## triclinic CsTlAs2F12 (space group P-1, triclinic)
PET-MAD-S 1.6 (machine-learned potential) results
polycrystalline shear modulus in the Voigt-Reuss-Hill approximation: 8.54 GPa
Young's modulus E in the Hill approximation: 22.19 GPa
isotropic Poisson ratio (VRH): 0.299
longitudinal wave velocity of the polycrystalline aggregate: 2.539 km/s
transverse elastic wave velocity in the polycrystal: 1.359 km/s
Debye characteristic temperature from elastic data: 179.1 K

## MgF2 (space group P63/mmc)
DFT-PBEsol results
polycrystalline shear modulus in the Voigt-Reuss-Hill approximation: 27.89 GPa
Young's modulus E in the Hill approximation: 74.56 GPa
elastic constant C11: 94.40 GPa
elastic constant C12: 72.53 GPa
elastic constant C13: 16.06 GPa
measured: MgF2 (P42/mnm): shear modulus 53.9 GPa, Young's modulus 115 GPa

## orthorhombic Fe7Co (space group Cmmm, orthorhombic)
MEAM (force field) results
polycrystalline shear modulus in the Voigt-Reuss-Hill approximation: 80.82 GPa
Young's modulus E in the Hill approximation: 211.1 GPa
isotropic Poisson ratio (VRH): 0.306
longitudinal wave velocity of the polycrystalline aggregate: 6.008 km/s
transverse elastic wave velocity in the polycrystal: 3.176 km/s
Debye characteristic temperature from elastic data: 466.2 K

## rhombohedral La2CoNiSe6 (space group R-3, rhombohedral)
MACE-MPA-0 (machine-learned potential) results
polycrystalline shear modulus in the Voigt-Reuss-Hill approximation: 17.77 GPa
Young's modulus E in the Hill approximation: 49.29 GPa
elastic constant C11: 108.2 GPa
elastic constant C12: 76.08 GPa
elastic constant C13: 54.13 GPa
elastic constant C33: 84.19 GPa

## tetragonal IrCuAl2 (space group P4/mmm, tetragonal)
PET-OMat-S (machine-learned potential) results
polycrystalline shear modulus in the Voigt-Reuss-Hill approximation: 63.71 GPa
Young's modulus E in the Hill approximation: 168.6 GPa
elastic constant C11: 237.5 GPa
elastic constant C12: 109.3 GPa
elastic constant C13: 143.3 GPa
elastic constant C33: 173.4 GPa

## tetragonal HfTaC2 (space group P-4m2, tetragonal)
PET-OMat-S (machine-learned potential) results
polycrystalline shear modulus in the Voigt-Reuss-Hill approximation: 60.51 GPa
Young's modulus E in the Hill approximation: 163.9 GPa
elastic constant C11: 279.6 GPa
elastic constant C12: 123.5 GPa
elastic constant C13: 157.6 GPa
elastic constant C33: 249.2 GPa
measured: HfTaC2 (alloy, Fm-3m): Young's modulus 549 GPa (95.7% dense)

## orthorhombic RbVNiO6 (space group Imma, orthorhombic)
PET-OMat-S (machine-learned potential) results
polycrystalline shear modulus in the Voigt-Reuss-Hill approximation: 46.15 GPa
Young's modulus E in the Hill approximation: 114.8 GPa
isotropic Poisson ratio (VRH): 0.243
longitudinal wave velocity of the polycrystalline aggregate: 5.799 km/s
transverse elastic wave velocity in the polycrystal: 3.378 km/s
Debye characteristic temperature from elastic data: 471.1 K

## zinc-blende CuCl (space group F-43m)
DFT-PBEsol results
polycrystalline shear modulus in the Voigt-Reuss-Hill approximation: 13.30 GPa
Young's modulus E in the Hill approximation: 37.31 GPa
isotropic Poisson ratio (VRH): 0.403
longitudinal wave velocity of the polycrystalline aggregate: 4.307 km/s
transverse elastic wave velocity in the polycrystal: 1.738 km/s
measured: shear modulus 8.78 GPa (zincblende, Hill average from single-crystal stiffnesses, ultrasonic pulse), Young's modulus 24.8 GPa, Poisson's ratio 0.396 (zincblende, Hill average from single-crystal stiffnesses, ultrasonic pulse), longitudinal speed of sound 3.512 km/s (zincblende, Hill average from single-crystal stiffnesses, ultrasonic pulse), transverse speed of sound 1.456 km/s (zincblende, Hill average from single-crystal stiffnesses, ultrasonic pulse)